Simulation summary

r2SCAN+rVV10 predicts that Bi1 Ir1 O3 (space group C2/c) has an atomic volume of 13.7 Å³/atom.
r2SCAN predicts that Nb3 Zn1 (space group Pm3̄n) has an atomic volume of 17.1 Å³/atom.
r2SCAN gives TiTa3C4 (space group Pm-3m) an atomic volume of 10.9 Å³/atom.
r2SCAN+rVV10 gives Be1 C1 Mg1 (space group P6₃/mmc) an atomic volume of 9.5 Å³/atom.
r2SCAN gives V4CuGa3 (space group P-4m2) an atomic volume of 13.9 Å³/atom.
r2SCAN gives Na1 O5 P1 Ru1 (space group C2/c) an atomic volume of 11.2 Å³/atom.
r2SCAN predicts that Bi1 Ge1 Ta6 (space group P4/nmm) has an atomic volume of 19.4 Å³/atom.
r2SCAN+rVV10 gives Ta3Al3Bi4 (space group Cm) an atomic volume of 24.1 Å³/atom.
r2SCAN predicts that PtHg3 (space group P4/nmm) has an atomic volume of 24.1 Å³/atom.
r2SCAN+U predicts that Ag1 Cl1 Cu1 F1 Fe1 O2 (space group P4/nmm) has an atomic volume of 14.2 Å³/atom.
r2SCAN+rVV10 gives CrPoI (space group C2/m) an atomic volume of 30.9 Å³/atom.
r2SCAN predicts that Al2 Co1 (space group P6̄2m) (nonmagnetic calculation) has an atomic volume of 12.8 Å³/atom.
r2SCAN gives Al2 B5 (space group P3̄m1) an atomic volume of 8.8 Å³/atom.
r2SCAN gives Pt2Au2ZrO5 (space group Pm) an atomic volume of 13.1 Å³/atom.
r2SCAN+rVV10 predicts that P22 Pt17 (space group C2/c) (nonmagnetic calculation) has an atomic volume of 15.7 Å³/atom.
r2SCAN predicts that Al3 La1 (space group P6̄2m) has an atomic volume of 23.0 Å³/atom.
r2SCAN+rVV10 predicts that Be1 O5 Si2 (space group P1̄) has an atomic volume of 12.4 Å³/atom.
r2SCAN predicts that O6 Si1 Sr2 Ti1 (space group P2₁) has an atomic volume of 13.4 Å³/atom.
r2SCAN+rVV10 predicts that O1 Sn1 Zn3 (space group Pm3̄m) has an atomic volume of 15.4 Å³/atom.
r2SCAN gives Ge1 Mn2 Sr1 (space group Pna2₁) an atomic volume of 22.1 Å³/atom.
r2SCAN+rVV10 predicts that O7 Sb2 Sn1 (space group C2/c) has an atomic volume of 11.6 Å³/atom.
r2SCAN predicts that As1 Ga1 Po1 Zn1 (space group P6₃mc) has an atomic volume of 26.9 Å³/atom.
r2SCAN predicts that CaC2-III (space group C2/m) has an atomic volume of 16.1 Å³/atom. Measurements on CaC2 (P-1) find a volume of 16.32 Å³/atom (diffraction).
r2SCAN gives La1 Mn2 V1 (space group P3) an atomic volume of 20.6 Å³/atom.
r2SCAN predicts that Sc2W3N6 (space group Cm) has an atomic volume of 11.0 Å³/atom.
r2SCAN+rVV10 gives As3 Co2 Ta1 (space group P6̄m2) an atomic volume of 14.7 Å³/atom.
PBEsol gives SrCoSi (space group P4/nmm) an atomic volume of 21.9 Å³/atom.
r2SCAN+rVV10 gives In1 N2 Y1 (space group R3̄m) an atomic volume of 13.5 Å³/atom.
r2SCAN predicts that Au2 O5 Pt1 (space group P2₁/m) has an atomic volume of 13.5 Å³/atom.
HSE06 gives Cs2 Na2 O11 P2 Tc2 (space group P1̄) an atomic volume of 15.6 Å³/atom.
r2SCAN predicts that Cr2 Cu2 Mn1 Sr3 W1 (space group P3̄m1) has an atomic volume of 26.4 Å³/atom.
r2SCAN+U gives La3 O6 Ti1 (space group P1̄) an atomic volume of 14.7 Å³/atom.